Q: What does mBEEF give for Pd2CuNiIn4Bi2 (#156) (1:1 superlattice)?
A: The electronic DOS in a window of about ±0.4 eV centered on the Fermi energy is 0.418 states/eV per atom.

Q: What does SG4 give for intermetallic AgAu (#129) (4:4 superlattice)?
A: The electronic DOS in a window of about ±0.4 eV centered on the Fermi energy is 0.273 states/eV per atom.

Task: estimate the GGA-PBEsol result for Zr2Nb2AlGa (P4mm) (1 + 1 superlattice).
Answer: electronic DOS in a window of about ±0.4 eV centered on the Fermi energy 0.838 states/eV per atom

Q: What does r²SCAN give for intermetallic NbPt (#51)?
A: The electronic DOS in a window of about ±0.4 eV centered on the Fermi energy is 0.786 states/eV per atom.

Q: What does r²SCAN give for intermetallic Ta3Rh (#223)?
A: The electronic DOS in a window of about ±0.4 eV centered on the Fermi energy is 0.592 states/eV per atom.

Task: estimate the HSE result for SrGeN (#129).
Answer: electronic DOS in a window of about ±0.4 eV centered on the Fermi energy 0.162 states/eV per atom, shear modulus (VRH average) 31.31 GPa, Hill-averaged Young's modulus 81.75 GPa, elastic stiffness coefficient c11 91.04 GPa, elastic stiffness coefficient c12 57.66 GPa and elastic stiffness coefficient c13 29.79 GPa

Task: estimate the BEEF-vdW result for LaTaFeSn2 (Cmme) (1 + 1 superlattice).
Answer: electronic DOS in a window of about ±0.4 eV centered on the Fermi energy 0.724 states/eV per atom, spin polarization near the Fermi level -5.63 % and highest spin magnetic moment among all atomic sites 2.608 μ_B

Q: What does GGA-PBEsol give for La2AgAuIn6 (P4mm) (1 + 1 superlattice) (remark: doubtful: differences from other cells or methods may come from unequal k-meshes, smearings or other settings)?
A: The electronic DOS in a window of about ±0.4 eV centered on the Fermi energy is 0.350 states/eV per atom.

Task: estimate the DFT-LDA result for CrC (chromium monocarbide) (#194).
Answer: electronic DOS in a window of about ±0.4 eV centered on the Fermi energy 0.568 states/eV per atom

Task: estimate the v2-sregTM result for intermetallic NbVFe (#123) (1:1 superlattice) (remark: doubtful).
Answer: electronic DOS in a window of about ±0.4 eV centered on the Fermi energy 0.844 states/eV per atom, spin polarization near the Fermi level 24.38 % and highest spin magnetic moment among all atomic sites 1.559 μ_B

Q: What does SOGGA give for BaSrFe2Co2P4 (#21) (1:1 superlattice)?
A: The electronic DOS in a window of about ±0.4 eV centered on the Fermi energy is 0.500 states/eV per atom.

Task: estimate the optPBE-vdW result for InCu (P63/mmc).
Answer: electronic DOS in a window of about ±0.4 eV centered on the Fermi energy 0.432 states/eV per atom

Task: estimate the AM05 result for intermetallic Sc4Au2TlCd (#123) (1:1 superlattice).
Answer: electronic DOS in a window of about ±0.4 eV centered on the Fermi energy 0.928 states/eV per atom

Q: What does GGA-PBEsol give for BaSrAg4Al2 (Amm2) (1 + 1 superlattice)?
A: The electronic DOS in a window of about ±0.4 eV centered on the Fermi energy is 0.567 states/eV per atom.

Task: estimate the vdW-DF-cx result for Zr2TeSe (#26).
Answer: electronic DOS in a window of about ±0.4 eV centered on the Fermi energy 0.440 states/eV per atom

Q: What does optB88-vdW give for HfZrTiAlN (#51) (2:2 superlattice)?
A: The electronic DOS in a window of about ±0.4 eV centered on the Fermi energy is 0.579 states/eV per atom.

Task: estimate the mBEEF result for the titanium cobalt arsenide TiCo2As2 (#164) (remark: doubtful: the average over energy may be far from the value at the Fermi level itself, and can even change the other way).
Answer: electronic DOS in a window of about ±0.4 eV centered on the Fermi energy 0.755 states/eV per atom

Q: What does r²SCAN give for IrSnPb (P4/nmm) (1 + 1 superlattice)?
A: The electronic DOS in a window of about ±0.4 eV centered on the Fermi energy is 0.415 states/eV per atom.

Task: estimate the AM05 result for Ta2V (P4/mmm).
Answer: electronic DOS in a window of about ±0.4 eV centered on the Fermi energy 1.500 states/eV per atom

Q: What does vdW-DF-cx give for intermetallic ZrNiCuAl (#164)?
A: The electronic DOS in a window of about ±0.4 eV centered on the Fermi energy is 0.539 states/eV per atom.

Task: estimate the r²SCAN result for the palladium nickel platinum silicide Pd2NiPtSi2 (#11) (4:4 superlattice) (remark: doubtful: the k-mesh, or the interpolation on it, may be too coarse).
Answer: electronic DOS in a window of about ±0.4 eV centered on the Fermi energy 0.211 states/eV per atom

Task: estimate the r²SCAN result for the nickel antimonide Ni3Sb (#194).
Answer: electronic DOS in a window of about ±0.4 eV centered on the Fermi energy 0.762 states/eV per atom

Task: estimate the r²SCAN result for intermetallic Rh3Co (#221).
Answer: electronic DOS in a window of about ±0.4 eV centered on the Fermi energy 0.980 states/eV per atom, spin polarization near the Fermi level -32.22 % and highest spin magnetic moment among all atomic sites 2.318 μ_B

Task: estimate the r²SCAN result for HfZrCN (P-3m1) (4 + 4 superlattice).
Answer: electronic DOS in a window of about ±0.4 eV centered on the Fermi energy 0.215 states/eV per atom

Task: estimate the WC result for the thallium antimonide TlSb2 (#191).
Answer: electronic DOS in a window of about ±0.4 eV centered on the Fermi energy 0.511 states/eV per atom

Q: What does GGA-PBEsol give for intermetallic Zr8Rh2FeNi (#90) (2:2 superlattice)?
A: The electronic DOS in a window of about ±0.4 eV centered on the Fermi energy is 1.231 states/eV per atom.

When LaFeO3 (orthorhombic perovskite, Pnma) is measured, the ordered moment is 4.6 μB (for Fe).
Task: estimate the WC result for LaFeO3 (lanthanum ferrite) (#221).
Answer: electronic DOS in a window of about ±0.4 eV centered on the Fermi energy 0.524 states/eV per atom, spin polarization near the Fermi level -66.03 % and highest spin magnetic moment among all atomic sites 2.335 μ_B

Q: What does BEEF-vdW give for the yttrium hafnium oxide Y3HfO (#221)?
A: The electronic DOS in a window of about ±0.4 eV centered on the Fermi energy is 1.084 states/eV per atom.

Q: What does GGA-PBEsol give for delta′-dititanium nitride (#141)?
A: The electronic DOS in a window of about ±0.4 eV centered on the Fermi energy is 0.471 states/eV per atom.

Task: estimate the GGA-PBEsol result for intermetallic V2RuPt (#47) (4:4 superlattice).
Answer: electronic DOS in a window of about ±0.4 eV centered on the Fermi energy 1.106 states/eV per atom

Q: What does r²SCAN give for intermetallic Hf4Zr3Ti3Rh2 (#166) (2:2 superlattice)?
A: The electronic DOS in a window of about ±0.4 eV centered on the Fermi energy is 1.134 states/eV per atom.

Q: What does rSCAN give for the niobium tungsten boride NbWB4 (#160) (1:1 superlattice)?
A: The electronic DOS in a window of about ±0.4 eV centered on the Fermi energy is 0.233 states/eV per atom.